Simulation summary

compound  space group  theory  volume [Å³/atom]  lab value
GaHf2N  P63/mmc  DFT-r2SCAN  15.4  -
orthorhombic AgCl2Cs  -  r2SCAN+rVV10  29.0  volume 29.84 Å³/atom (diffraction)
orthorhombic BaF2  Pnma  DFT-r2SCAN  17.9  BaF2 (Fm-3m): volume 19.86 Å³/atom (diffraction)
CsLiPuSe3  Cmcm  r2SCAN+rVV10  29.6  -